{"compound": "YTaN2O", "space_group": "P4mm, no. 99", "system": "at 10 GPa", "method": "DFT (PBEsol)", "theoretical smallest direct gap [eV]": 1.121, "expt.": "YTaN2O (alloy, Pnma) at ambient pressure: band gap 2.1 eV (diffuse reflectance)"}
{"compound": "Ba2AgSbO6", "space_group": "I4/m, no. 87", "system": "+2.4% uniaxial strain along [001], other dimensions held", "method": "hybrid DFT (HSE06)", "theoretical smallest direct gap [eV]": 2.237, "strain energy [meV/atom]": 3.134, "uniaxial normal stress (compression negative) [GPa]": 2.818}
{"compound": "C7H3ClN2O2", "space_group": "P-1", "system": "at 1.5 GPa", "method": "evGW0@r2SCAN", "theoretical smallest direct gap [eV]": 5.916}
{"compound": "AsSeI", "space_group": "C2/m, no. 12", "method": "rVV10", "theoretical smallest direct gap [eV]": 1.098}